Simulation summary

According to HSEsol, lanthanum orthoniobate (LaNbO4) (P-4m2) has a theoretical bandgap of 2.73 eV. In the lab, LaNbO4 (C2/c) shows an optical gap of 4.35 eV (from a fit that allows for excitons, at an unstated temperature, by diffuse reflectance, on a powder).

At the HSE06@PBE level, YInGa2Al2P6 (Cm) ((010) in-plane biaxial strain of -2.4%, no out-of-plane cell relaxation) shows a theoretical bandgap of 2.02 eV.

According to GGA-PBE, YAl5N6 (P3m1) has a theoretical bandgap of 2.61 eV.

At the r²SCAN level, ThNi2Ge2 (I4/mmm) (under biaxial strain of +1.5% in the (001) plane) shows a theoretical bandgap of 0.00 eV.

According to HSE06@PBE, AlGaSb2 (P-4m2) has a theoretical bandgap of 0.88 eV.

At the revPBE level, V3PdCu3In (P4mm) shows a theoretical bandgap of 0.00 eV.

At the HSE06@PBE level, zirconium orthogermanate (ZrGeO4) (I-4m2) (under biaxial strain of +1.5% in the (110) plane) shows a theoretical bandgap of 4.52 eV.

At the WC level, inverse Heusler Ti2CoSi shows a theoretical bandgap of 0.00 eV.

According to GGA-PBEsol, Cd4InGaO6 (P2/m) has a theoretical bandgap of 0.00 eV.

At the PBE0@PBE level, a 2D sheet of ordered W0.5Mo0.5Se2 (in-plane εxx = εyy = +1%) shows a theoretical bandgap of 2.54 eV.

According to DFT-LDA, Li4NiHg2Sn (R3m) (ε_[0001] = +1.6%, uniaxial) has a theoretical bandgap of 0.00 eV.

According to GW (G0W0@PBE), HfSiC2 (R3m) (ε_[1-100] = +1.5%, uniaxial) has a theoretical bandgap of 1.63 eV.

At the r²SCAN level, SbGaS2Te (Imm2) (remark: doubtful: the gap is so narrow that the bands may be crossed or inverted) shows a theoretical bandgap of 0.06 eV.

At the GGA-PBE level, MoVAl (I4mm) shows a theoretical bandgap of 0.00 eV.

At the LDA (VWN) level, WMoS2Se2 (P3m1) (under biaxial strain of +2.4% in the (0001) plane) shows a theoretical bandgap of 0.46 eV. Experiment gives WMoS2Se2 (alloy, P63/mmc) an optical gap of 1.74 eV (nanostructure, UV-Vis absorbance).

At the PBE0@PBE level, cubic SrSnO3 (Pm-3m) shows a theoretical bandgap of 3.89 eV. Experimentally, SrSnO3 (Pnma) has an optical gap of 3.88 eV (298 K, direct allowed, undoped sample, UV-visible absorption).

According to GGA-PBEsol, cadmium thiogermanate (Cd4GeS6) (Cc) has a theoretical bandgap of 1.29 eV. In experiments on it, the band gap is 2.52 eV.

At the GW (G0W0@LDA) level, 1T-HfSe2 (P-3m1) shows a theoretical bandgap of 0.72 eV. When HfSe2 (P-3m1) is measured, the band gap is 1.1 eV.

At the GW (G0W0@PBE) level, ordered In0.5Ga0.5P (P3m1) shows a theoretical bandgap of 1.13 eV. Experimentally, In0.5Ga0.5P (phase not stated) has a band gap of 1.86 eV (lattice-matched to GaAs; varies with ordering).

According to GW (G0W0@LDA), alpha-CsCl (Pm-3m) (at 1.5 GPa) has a theoretical bandgap of 7.82 eV. In experiments on CsCl (Pm-3m) at ambient pressure, the band gap is 8.3 eV.

At the GGA-PBEsol level, YH3O3 (P63) shows a theoretical bandgap of 4.00 eV.

At the r²SCAN0 level, ordered Cd0.5Zn0.5Te (P3m1) (under biaxial strain of +1% in the (0001) plane) shows a theoretical bandgap of 2.47 eV.

According to revTPSS, clausthalite (lead monoselenide) (under biaxial strain of +2% in the (001) plane) has a theoretical bandgap of 0.47 eV. In experiments on unstrained PbSe (rocksalt, Fm-3m), the band gap is 0.18 eV (82 K, optical absorption).

At the r²SCAN level, a sheet of SnGeO2 shows a theoretical bandgap of 3.21 eV.